Computed values

compound & space group & case & functional & result & experimental value \\
\hline
Zn2NI & Pnma & - & r2SCAN+rVV10 & heat of formation -0.4 eV per atom & - \\
sodium bichromate & C2 & - & GGA-PBE & mean atomic volume 24 Å³/atom & Na2Cr2O7 (P-1): volume 14.97 Å³/atom (diffraction) \\
CaV2O5 & Pmmn & - & r²SCAN & largest hopping integral in the frontier d bands 0.237 eV; on-site energy spread within the frontier d manifold 0.00 eV; bandwidth of the frontier d states 1.23 eV; dimensionality of the network of ions linked by large transfer integrals 0.00 & - \\
RbLiSb2O6 & P-31m & - & r2SCAN+rVV10 & volumetric mass density 4.56 g cm⁻³; E_coh 4.36 eV per atom & - \\
CsZnMoF6 & Imma & - & GGA-PBE & heat of formation -2.4 eV per atom & - \\
ScCoP & Pnma & - & r²SCAN & heat of formation -1.1 eV per atom & - \\
barium tetrafluorobromate & I422 & - & GGA-PBEsol & magnetization M 0.0 Bohr magnetons per atom & - \\
Sr5Mn3As2F10 & Cm & - & HSE & HSE06 band gap 1.58 eV & - \\
Li8Fe3Pd9 & Pmmm & - & r²SCAN & max. atomic moment 3.45 μ_B; saturation magnetisation μ_0M_s 0.51 T; absolute value of the spin polarization at EF 49 %; energy of the lowest non-ferromagnetic order relative to the ferromagnetic state 9 meV per magnetic atom & - \\
Cs5CoCl4F4 & P4/mmm & - & r²SCAN & mean atomic volume 27 Å³/atom & - \\
Al3CrO6 & R3 & double counting: following, kelvin: 600 & PBEsol+DMFT at 600 K & percentage of magnetic-ion-derived states at the poorer edge of the DMFT gap Eg, reported as 0 if Eg is zero or set by a wide band 79 %; mean persistent Cr moment (DMFT) 2.9 μ_B & - \\
H5P3O5Cl4 & P1 & - & r2SCAN+D3 & theoretical energy band gap 4.9 eV & - \\
Rb6La2I7Br5 & P1 & - & r2SCAN+rVV10 & volumetric mass density 4.18 g cm⁻³; E_coh 3.44 eV per atom & - \\
LiMn2FeO4 & Pmn21 & - & HSE & theoretical minimum direct band gap 2.66 eV; volumetric mass density 4.05 g cm⁻³ & - \\
ZnFe5O8 & F-43m & - & r2SCAN+U & volumetric mass density 5.16 g cm⁻³; energy relative to the most stable decomposition products 8 meV atom⁻¹ & - \\
Ti3Mo3Ge2C & P-62m & - & r²SCAN & mean atomic volume 14 Å³/atom & - \\